[DFT (r2SCAN)] inverse trirutile Cr2O6W (space group No. 136): site magnetic moment (max.) = 2.36 μB, magnetization = 0.00 T, energy of the lowest non-ferromagnetic order relative to the ferromagnetic state = -23 meV per magnetic atom [experiment: ordered moment 2.14 μB (for Cr, 4.2 K)]
[hybrid DFT (HSE06)] Nb7O32Si8Ti (space group No. 121): ΔHf = -2.7 eV per atom
[DFT (r2SCAN)] Ag2GeMgTe4 (space group No. 121): ΔHf = -0.3 eV per atom
[DFT (PBEsol)] orthorhombic GeMgN2(210) (space group No. 33): E_surf = 1.9 J/m^2
[DFT (r2SCAN)] Ta2Cr2C3 (space group C2/m), (31-1) surface: vacuum work function = 4.1 eV
[r2SCAN+rVV10] Ti4CoN2 (space group C2/m) (remark: the magnetic order is undecided): net spin moment = 0.0 μB per atom
[DD-r2SCANH with spin-orbit coupling] ILi (space group No. 186): calculated band gap = 6.6 eV [experiment: ILi (P63mc): optical gap 6.12 eV (film, exciton spectrum)]
[DFT (r2SCAN)] ErWC2 (space group Pnma), (001) surface: vacuum work function = 4.6 eV
[r2SCAN+U] MgGaVO4 (space group P4122): rigidity modulus = 95 GPa, elastic modulus (E) = 244 GPa
[DFT (r2SCAN)] Ni2PdZr2 (space group No. 127): cell volume per atom = 16 Å^3/atom
[DFT (PBEsol)] V5CAs3 (space group P63/mcm): calculated band gap = 0.0 eV
[DFT (r2SCAN)] CsAg (space group Pm-3m), (221) surface: E_surf = 0.2 J/m^2
[DFT (r2SCAN)] AuCu3-type In3Sc (space group No. 221), single molybdenum impurity atom: ΔH_sol(Mo) = 0.92 eV, solution enthalpy ΔH_sol of Mo at the solid solubility limit = 0.92 eV, V(cell with one Mo solute) − V(pristine cell) = -15.8 Å³, solute–vacancy binding energy of molybdenum = -0.27 eV
[DFT (r2SCAN)] La3Ge2Si2 (space group C2/m): calculated band gap = 0.0 eV
[DFT (r2SCAN)] Ge2Mn13(001) (space group No. 2): H adsorption energy (r2SCAN) = -0.71 eV, N adsorption energy (r2SCAN) = -1.33 eV, r²SCAN adsorption energy difference ΔE_H* − ΔE_N* = 0.619 eV
[r2SCAN+rVV10] AuBa2Bi (space group No. 225): ΔHf = -1.0 eV per atom